Calculated properties

Sr<sub>3</sub>Ir<sub>2</sub>Sn<sub>2</sub> (Pbcm) by Meep, on r²SCAN+rVV10 -> wire-grid extinction ratio at 248 nm 18.9 dB, wire-grid transmittance at 248 nm 42 %
Ca2Pd6As2P3 (I4/mmm) by DFT (r2SCAN) -> net magnetic moment 0.0 μB/atom
monoclinic Ag<sub>2</sub>CO<sub>3</sub> by DFT (r2SCAN) -> theoretical band gap 0.8 eV; vs experimental value: band gap = 2.36 eV (monoclinic, powder, UV-vis diffuse reflectance)
NaTl<sub>3</sub>Te<sub>2</sub> (C2/m) by AMSET without the carriers' screening of phonons (r²SCAN's bands fitted to HSE06's, with spin-orbit coupling) -> share of polar phonons in the pure crystal's scattering of holes at 600 K 90 %, ratio of the best axis's peak power factor with holes at 600 K by AMSET to the worst axis's at that doping 2.9, peak power factor with holes at 600 K by AMSET along the best axis 8.2 μW/(cm K²), conductivity with 10¹⁹ holes per cm³ at 600 K by AMSET 27 S/cm, mobility with 10¹⁹ holes per cm³ at 600 K by AMSET 17 cm²/(V s)
YZr<sub>4</sub>N<sub>4</sub> (C2/m) by DFT (r2SCAN) -> shear modulus 119 GPa, Young's modulus 298 GPa
Ba3Mn2O8 (R-3m), (0001) surface by DFT (r2SCAN) -> surface energy 0.5 J/m2
Na<sub>2</sub>ZnIn<sub>3</sub> (R-3m) by DFT (r2SCAN) -> ratio of the second-greatest to the greatest of the three principal plasma energies 1, share of sunlight that a flat surface absorbs 19 %, transmittance of daylight through a film 200 nm thick 0.00 %, plasmonic quality −ε1/ε2 at 555 nm 2.08, reflectance at 555 nm 82 %, contrast of the reflectance between polarisations at 555 nm 8 points
(10-14) Cu<sub>2</sub>O<sub>3</sub> surface (R-3c) by r²SCAN+U -> ionization energy 6.7 eV
(112) Ca<sub>2</sub>ScO<sub>3</sub> surface (Immm) by r²SCAN+rVV10 -> surface energy 1.1 J/m2
imiterite Ag<sub>2</sub>HgS<sub>2</sub> by perturbation theory (r²SCAN) -> electronic permittivity, as AMSET was given it 9.3
NaGeBO<sub>4</sub> (I-4) by Boltzmann equation in the hybrid HSE06 -> share of the lattice thermal conductivity that is tunnelling between modes at 300 K by the Boltzmann equation in HSE06 2.49 %, ratio of the best direction's lattice thermal conductivity to the worst's at 300 K by the Boltzmann equation in HSE06 1.43, lattice thermal conductivity in its worst direction at 300 K by the Boltzmann equation in HSE06 7.21 W/(m K), mean width of the phonons, as a share of their frequency, at 300 K by the Boltzmann equation in HSE06 2.06 %, mean lattice thermal conductivity in HSE06 at 300 K 9.3 W/(m K)
L21 Ni<sub>2</sub>MnSb, j: 0.55, double counting: fixed, bands: r2scan, kelvin: 600 by r²SCAN+DMFT at 600 K with J = 0.55 eV and a fixed double counting -> resistivity's change with a tenth of the assumed scattering rate 16 %, paramagnet's power factor at 600 K by DMFT 2.1 μW/(cm K²), paramagnet's electronic thermal conductivity at 600 K by DMFT 11.0 W/(m K)
Ta<sub>2</sub>NiS<sub>4</sub> (P-3m1) by r²SCAN+rVV10 -> formation energy -1.1 eV/atom
Sc<sub>2</sub>HfS<sub>4</sub> (Cmmm) by DFT (r2SCAN) -> formation energy -2.1 eV/atom
GeSeS (I2<sub>1</sub>2<sub>1</sub>2<sub>1</sub>) by DFT (r2SCAN) -> bulk modulus 22 GPa
Fe<sub>3</sub>CoAl<sub>4</sub> (I4/mmm) by DFT (r2SCAN) (remark: the magnetic order is undecided) -> largest atomic moment 2.22 μB, magnetisation 0.39 T, size of the spin polarisation at Fermi level 70 %
Al<sub>2</sub>BiSb (P-4m2) by r²SCAN+rVV10 -> lattice thermal conductivity along a at 300 K by the Boltzmann equation in r2SCAN 26.32 W/(m K), lattice thermal conductivity along b at 300 K by the Boltzmann equation in r2SCAN 26.32 W/(m K), lattice thermal conductivity along c at 300 K by the Boltzmann equation in r2SCAN 20.34 W/(m K), free path beyond which half of the heat is carried at 300 K by the Boltzmann equation in r2SCAN 223.4 nm, mean lattice thermal conductivity with one isotope of each element at 300 K by the Boltzmann equation in r2SCAN 24.49 W/(m K), share of the heat-carrying phonons' scattering that is by four-phonon collisions at 300 K by the Boltzmann equation in r2SCAN 17.0 %
SrRuO<sub>4</sub> (I4<sub>1</sub>/a) by r²SCAN+U -> net magnetic moment 0.0 μB/atom
ilmenite-type CuVO<sub>3</sub> (R-3), temperature: 300, bands: hse06, doping: 19 by Boltzmann transport at a constant relaxation time (r²SCAN's bands fitted to HSE06's, with spin-orbit coupling) -> Seebeck coefficient with 10¹⁹ holes per cm³ at 300 K from the bands alone 628 μV/K, conductivity mass with 10¹⁹ holes per cm³ at 300 K 4.31 mₑ, complexity factor with 10¹⁹ holes per cm³ at 300 K 5.3, peak power factor with holes at 300 K for 10 fs 34.7 μW/(cm K²), peak power factor with holes at 300 K for 10 fs along the best axis 35.7 μW/(cm K²), ratio of the best axis's peak power factor with holes at 300 K to the worst axis's at that doping 1.1
Ti<sub>3</sub>GeO<sub>8</sub> (P2/m), temperature: 300 by Boltzmann equation in the hybrid HSE06 -> mean lattice thermal conductivity at 300 K by the Boltzmann equation in HSE06 5.61 W/(m K), lattice thermal conductivity in HSE06 at 300 K in the worst direction 3.93 W/(m K), ratio of the lattice thermal conductivity in HSE06 at 300 K in the best direction to that in the worst 2.09, mean width of the phonons, as a share of their frequency, in HSE06 at 300 K 6.0 %, share of the lattice thermal conductivity that is tunnelling between modes at 300 K by the Boltzmann equation in HSE06 18.96 %
YZr5O12 (P1) by HSE06, on the structure from r²SCAN -> electronic permittivity 4.96
Th<sub>3</sub>Cd<sub>2</sub>C (Cmmm) by DFT (r2SCAN) -> volume 26 Å³/atom
Sc<sub>4</sub>Te<sub>4</sub>Se (C2/m) by r²SCAN+rVV10, with independent particles -> film's extinction coefficient k at 365 nm 1.43, film's refractive index n at 365 nm 2.82
SrTiN<sub>2</sub> (P4/nmm), temperature: 300 by hybrid DFT (HSE06) -> lattice thermal conductivity in its best direction at 300 K by the Boltzmann equation in HSE06 11.39 W/(m K), mean lattice thermal conductivity with one isotope of each element at 300 K by the Boltzmann equation in HSE06 10.73 W/(m K), share of the heat-carrying phonons' scattering that is by four-phonon collisions at 300 K by the Boltzmann equation in HSE06 6.2 %, free path beyond which half of the heat is carried at 300 K by the Boltzmann equation in HSE06 26.2 nm, lattice thermal conductivity along a at 300 K by the Boltzmann equation in HSE06 11.39 W/(m K), lattice thermal conductivity along b at 300 K by the Boltzmann equation in HSE06 11.39 W/(m K)